Within revTPSS, monoclinic Ge2O6Ti (C2/c) is found to have a computed band gap Eg of 3.37 eV.
Within DFT-PBEsol, orthorhombic AgCoCu3 (Imm2) is found to have a computed band gap Eg of 0.00 eV.
Within HSE06@PBE, monoclinic LiSbSe2 (010) (Cm) (5.6 Å thick) is found to have a computed band gap Eg of 0.54 eV.
triclinic Al5BN6 (P1) was studied in PBEsol+D3, where its computed band gap Eg equals 3.50 eV.
A two-dimensional crystal of monoclinic GeSeSnTe (P21/m) (2L) was studied in HSE06@PBE, where its computed band gap Eg equals 1.06 eV.
A sheet of WMoSe4 (Pmmn) (5 layers) was studied in rev-vdW-DF2, where its computed band gap Eg equals 0.85 eV. As measured, Mo0.5W0.5Se2 (monolayer, P63/mmc) has an optical gap of 1.57 eV (monolayer, 300 K, photoluminescence).
Within DFT (LDA), NiAl6 (R-3m) is found to have a computed band gap Eg of 0.00 eV.
The (11-20) surface of Al2CO (P-6m2) (3.5 Å film) was studied in HSE06@PBE, where its computed band gap Eg equals 3.14 eV.